Simulation summary

stannite Cu2ZnSiTe4 (I-42m), +3% biaxial strain in the (110) plane, other dimensions held; HSE; calculated band gap 0.9 eV [expt.: unstrained Cu2ZnSiTe4 (stannite, I-42m): band gap = 1.47 eV (300 K, direct)]
orthorhombic Cd2FeHgTe4 (Pmm2); HSE; calculated band gap 1.5 eV
triclinic C9H7N5 (P-1); evGW0@PBEsol; calculated band gap 6.5 eV
GeAsSe (Pnna), +3% uniaxial strain along [100]; TPSSh; calculated band gap 2.1 eV
orthorhombic NiCu2 (Cmmm); r²SCAN; calculated band gap 0.0 eV
AuAg3 (Pmm2); HSE; calculated band gap 0.0 eV
cubic inverse perovskite Ca3GeO, at 2 GPa; HSE; calculated band gap 0.5 eV [expt.: Ca3GeO (Imma): optical gap = 0.8 eV (from a Tauc plot for a direct gap, at room temperature, by diffuse reflectance, on a pressed powder)]
hexagonal Pt2In (P63/mmc), -2% biaxial strain in the (0001) plane; MS0; calculated band gap 0.0 eV